Calculated properties

With DFT (LDA), we obtain for InAlGa2O6 (space group R3) a cell volume per atom of 10 Å³/atom.
With SevenNet-0+D3(BJ) (machine-learned potential), we obtain for Si$_{2}$As$_{2}$O (space group #36) (remark: doubtful: it relaxed to a cell whose proportions differ from the given one's by over 8%; without LO-TO splitting) a maximum zone-center phonon frequency (no LO-TO splitting) of 713 cm^-1.
With DFT-r2SCAN, we obtain for Rb$_{5}$CuSe$_{3}$ (space group #189) ((11$\bar{2}$0) in-plane biaxial strain of +3%, no out-of-plane cell relaxation) a total energy per atom referenced to zero strain of 5.401 meV atom⁻¹ and an avg. in-plane stress (+ = tension) of 0.686 GPa.
Calculations on Zn6S3SeTe2 (space group P3m1) with PET-OMat-S (machine-learned potential) yield a frequency of the lowest Γ-point optical mode (negative values denote imaginary frequencies) of 26.29 cm^-1.
Measurements on CaSi2 (P-3m1) find a volume of 22.25 Å³/atom (diffraction). With DFT-PBE, we obtain for hR3-CaSi$_{2}$ a cell volume per atom of 23 Å³/atom.
With DFT-r2SCAN, we obtain for Zr$_{3}$Sn (space group #225) (uniaxial strain ∥ [111]: +4.5%, transverse dimensions constant) a density of states N(E) averaged over approximately E$_{F}$ ± 0.2 eV of 1.555 states/eV per atom, an average Fermi velocity of 2.087 10⁵ m/s, a total energy per atom referenced to zero strain of 21.95 meV atom⁻¹ and a uniaxial tensile stress (negative in compression) of 6.695 GPa.
Calculations on CuPt-ordered In$_{2}$PAs with DFT-PBEsol yield a cell volume per atom of 27 Å³/atom.
With DFT-PBEsol, we obtain for YGaN$_{2}$ (space group #166) a harmonic mean of the directional hole effective masses of 0.671 m₀.
With LAK, we obtain for CeCdCuO4 (space group I4mm) (remark: doubtful: it includes the strain energy of another functional's geometry) an E$_{f}$ of -2.2 eV/atom.
Calculations on FeCoNi (space group Imm2) (+3% biaxial strain in the (001) plane) with MEAM (force field) yield a cell volume per atom of 12 Å³/atom.
Calculations on SiGe (space group #24) with DFT-PBEsol yield a speed of sound (shear waves, polycrystal) of 3.790 km s⁻¹ and a θ$_{D}$ from elastic constants of 450.4 K.
Calculations on InGa$_{2}$Al$_{2}$N$_{5}$ (space group #8) with PET-MAD-S 1.6+D3(BJ) (machine-learned potential) yield a VRH shear modulus G of 105.4 GPa, an E$_{VRH}$ of 266.8 GPa, a Hill-averaged Poisson ratio of 0.266, an empirically estimated Vickers hardness of 15.91 GPa, an aggregate compressional wave velocity V$_{P}$ of 7.814 km s⁻¹ and a speed of sound (shear waves, polycrystal) of 4.413 km s⁻¹.
With PET-OMAD-S (machine-learned potential), we obtain for SnSi7C8 (space group P3m1) (+1.6% biaxial strain in the (0001) plane) a total energy per atom referenced to zero strain of 8.849 meV atom⁻¹ and an avg. in-plane stress (+ = tension) of 7.780 GPa.
Calculations on a nanosheet of BN (+0.75% equibiaxial in-plane strain) with DFT (LDA) yield a total energy per atom referenced to zero strain of 3.478 meV atom⁻¹ and a mean in-plane 2D stress (positive = tensile) of 2.685 N/m.
With MACE-MPA-0 (machine-learned potential), we obtain for cubic Sr$_{2}$NiWO$_{6}$ (-2.4% (111) biaxial strain) a total energy per atom referenced to zero strain of 14.02 meV atom⁻¹ and an avg. in-plane stress (+ = tension) of -7.573 GPa.
With rSCAN, we obtain for Sn7MgO8 (space group R3m) (remark: doubtful: it includes the strain energy of another functional's geometry) an E$_{f}$ of -1.4 eV/atom.
Calculations on Na3As-type Rb$_{3}$Sb with DFT-r2SCAN yield a cell volume per atom of 49 Å³/atom.
Calculations on KLiNb$_{2}$O$_{6}$ (space group #5) (+2.4% (001) biaxial strain) with HSE06@PBE yield a calculated smallest direct gap of 5.420 eV.
With revTPSS, we obtain for NaBiRu$_{2}$O$_{6}$ (space group #99) (remark: doubtful: it includes the strain energy of another functional's geometry) an E$_{f}$ of -1.0 eV/atom.
Calculations on NiZnInSb (space group #156) (+1% (0001) biaxial strain) with SevenNet-l3i5 (machine-learned potential) yield a cell volume per atom of 20 Å³/atom.
Calculations on Ag$_{2}$ZnIn$_{2}$S$_{5}$ (space group #156) with PBE+D3(BJ) yield a density ρ of 4.592 g/cm3, a ⟨d$_{NN}$⟩ of 2.415 Å, a lattice parameter a of 3.959 Å and an average distance from the Zn site to the atoms in its nearest-neighbour shell of 2.346 Å.
With SevenNet-l3i5 (machine-learned potential), we obtain for FeRhGe (space group P-62m) an E$_{f}$ of -0.3 eV/atom.
Calculations on PtPd$_{2}$NiSi$_{4}$ (space group #6) (+0.8% (100) biaxial strain) with DFT-PBE yield a lattice parameter a of 5.477 Å, a unit-cell parameter b of 3.516 Å, a unit-cell parameter c of 6.059 Å, a density ρ of 8.240 g/cm3, a ⟨d$_{NN}$⟩ of 2.400 Å and a min. Pt–1NN distance of 2.476 Å.
With DFT-r2SCAN, we obtain for Cu$_{4}$PdNiSn$_{2}$ (space group #25) (-3% (001) biaxial strain) a cell volume per atom of 14 Å³/atom.